DFT results

ScBi2FeO6 (R3), +1.2% biaxial strain in the (0001) plane; PET-OMat-S (machine-learned potential); mean atomic volume 14 Å^3/atom
MoP (P-6m2), -0.8% axial strain in the [0001] direction; PBEsol; mean atomic volume 14 Å^3/atom; vs observed: unstrained MoP (P-6m2): volume 14.35 Å³/atom (diffraction)
BaPbTi2O6 (Imm2), biaxially strained by -1% in the (001) plane; PBE; mean atomic volume 13 Å^3/atom
LuGa2AlS6 (R3); optB88-vdW; mean atomic volume 20 Å^3/atom
Zn2SeTe (P3m1); revTPSS; mean atomic volume 25 Å^3/atom
Sc5AlN6 (C2/m); r²SCAN; mean atomic volume 11 Å^3/atom
NbVC (P3m1); PBE; mean atomic volume 13 Å^3/atom
Sr2HfSnO6 (P4/mmm), at 2 GPa; PBE; mean atomic volume 14 Å^3/atom